{"formula": "SrZn", "sg": "Cmcm", "xc": "r²SCAN", "formation energy [eV/atom]": -0.20}
{"formula": "SrMgSnTe4", "sg": "I222", "xc": "r2SCAN+rVV10", "formation energy [eV/atom]": -0.92}
{"formula": "VOF", "sg": "Pmn21", "xc": "PBE+U", "formation energy [eV/atom]": -2.84}
{"formula": "hexagonal Bi2Ge2Te5", "sg": "P-3m1", "experimental value": "formation enthalpy -210 kJ/mol (powder, 298 K, EMF of concentration cells)", "xc": "r2SCAN+D4", "formation energy [eV/atom]": -0.15}
{"formula": "CsBeVO4", "sg": "No. 173", "xc": "r2SCAN+rVV10", "formation energy [eV/atom]": -2.71}
{"formula": "Cs2PtHg", "sg": "No. 225", "xc": "r²SCAN", "formation energy [eV/atom]": -0.06}
{"formula": "C2N2SeS2", "sg": "Pnma", "xc": "r2SCAN+D4", "formation energy [eV/atom]": 0.42}
{"formula": "Ag5Pb2O6", "sg": "No. 1", "xc": "r²SCAN", "formation energy [eV/atom]": -0.46}
{"formula": "Na3Ag2Cu(CN)6", "sg": "No. 12", "xc": "r²SCAN", "formation energy [eV/atom]": -0.03}
{"formula": "LiSrAs", "sg": "No. 62", "xc": "r2SCAN+rVV10", "formation energy [eV/atom]": -1.22}
{"formula": "Tl4Cu3F12", "sg": "P-1", "xc": "PBE", "formation energy [eV/atom]": -1.64}
{"formula": "CuFeSeS", "sg": "I212121", "xc": "r²SCAN", "formation energy [eV/atom]": -0.45}
{"formula": "TlCrF4", "sg": "No. 127", "xc": "r2SCAN+U", "formation energy [eV/atom]": -2.72}
{"formula": "Li3Ni4Ge2", "sg": "No. 164", "xc": "r²SCAN", "formation energy [eV/atom]": -0.29}
{"formula": "EuB4O7", "sg": "No. 5", "xc": "r²SCAN", "formation energy [eV/atom]": -2.78}
{"formula": "YAcSeS2", "sg": "No. 62", "xc": "r2SCAN+D4", "formation energy [eV/atom]": -2.44}